DFT results

- barium aluminum tantalate in #225, at p = 4 GPa: r²SCAN volume 12 Å³/atom
- Ni3Zn3Ga in #166: rev-vdW-DF2 volume 13 Å³/atom
- Ti3Mo3Ge2Si in #189: TPSS volume 15 Å³/atom
- Ca2OPo in #129: DFT-LDA volume 22 Å³/atom
- Rb6OPo2 in #164: MS-B86bl volume 43 Å³/atom
- Au2GaAlSe4 in #121: DFT-LDA volume 24 Å³/atom
- NiCu2 in I4/mmm, -2.4% uniaxial strain along [110]: vdW-DF-C09 volume 11 Å³/atom
- AlGa2Ge in #123: MS-B86bl volume 18 Å³/atom
- CuPt-ordered InAlP2 in #160, at p = 4 GPa: SevenNet-0 (machine-learned potential) volume 22 Å³/atom
- cobalt ditelluride in #164: DFT-LDA volume 21 Å³/atom; vs lab value: CoTe2 (Pnnm): volume 21.60 Å³/atom (diffraction)
- AgPbBr3 in #6, +2.4% (001) biaxial strain: r2SCAN+rVV10 volume 35 Å³/atom
- Sc2PdCu in #123: GGA-PBEsol volume 17 Å³/atom
- CdSnGeZnO4 in #6: r2SCAN+D3(BJ) volume 14 Å³/atom
- NaScO2 in #194: PET-OMat-S (machine-learned potential) volume 12 Å³/atom; vs lab value: NaScO2 (R-3m): volume 11.77 Å³/atom (diffraction)
- LaPtPb3 in I4mm: r²SCAN volume 29 Å³/atom
- Pb5S2Se2Te in #160, uniaxially strained by +1% along [0001]: GGA-PBEsol volume 28 Å³/atom